At the DFT-PBEsol level, a sheet of Ge2SSe (space group Pmc21) (2 layers) (remark: doubtful) shows an E<sub>vac</sub> − E<sub>VBM</sub> of 4.78 eV. As measured, Ge2SSe (alloy, Pnma) has an ionisation energy of 5.6 eV (XPS).
At the DFT-HSE06 level, a (100) slab of titanium orthosilicate (space group Cmmm, #65) (12.6 Å thick layer) shows an E<sub>vac</sub> − E<sub>VBM</sub> of 8.71 eV.
According to DFT-PBEsol, a (110) slab of yttrium scandium indium nitride Y<sub>2</sub>ScInN<sub>4</sub> (space group P4mm, #99) (11.9 Å thick layer) has an E<sub>vac</sub> − E<sub>VBM</sub> of 3.56 eV.
According to MS2, an atomically thin sheet of BiSbSTe<sub>2</sub> (space group R3m, #160) (thickness of 2 layers) (remark: doubtful) has an E<sub>vac</sub> − E<sub>VBM</sub> of 6.01 eV.
According to DFT-PBE, a (11-20) slab of BeCdSeTe (space group P3m1, #156) (10.4 Å thick layer) has an E<sub>vac</sub> − E<sub>VBM</sub> of 5.52 eV.
According to DFT-PBEsol, a (11-20) slab of CdPbSSe (space group R3m, #160) (6.0 Å thick layer) has an E<sub>vac</sub> − E<sub>VBM</sub> of 5.01 eV.
At the DFT-PBEsol level, a (001) slab of monoclinic zirconium oxide (space group P2<sub>1</sub>/c, #14) (10.4 Å thick layer) shows an E<sub>vac</sub> − E<sub>VBM</sub> of 7.05 eV.
According to LAK, a (110) slab of tantalum monophosphide (space group I4<sub>1</sub>md, #109) (5.9 Å thick layer) has an E<sub>vac</sub> − E<sub>VBM</sub> of 3.87 eV.
At the optB88-vdW level, an atomically thin sheet of 1T-tin(IV) selenide (thickness of 3 layers) shows an E<sub>vac</sub> − E<sub>VBM</sub> of 6.22 eV.
According to PBE+U, a (001) slab of rutile (titania) (4.4 Å thick layer) has an E<sub>vac</sub> − E<sub>VBM</sub> of 5.27 eV. As measured, it has an ionisation energy of 7.36 eV (single crystal, (001) face, photoelectron spectroscopy).
According to HSE06@PBE, a (100) slab of ordered Ga<sub>0.8</sub>Al<sub>0.2</sub>P (space group Imm2, #44) (7.8 Å thick layer) has an E<sub>vac</sub> − E<sub>VBM</sub> of 5.91 eV.
According to HSE06@PBE, the (010) surface of Al4P2AsSb (space group Cm) (6.1 Å film) (remark: doubtful: the step to a band edge, which was taken from another method's bands, may not hold here) has an E<sub>vac</sub> − E<sub>VBM</sub> of 5.68 eV.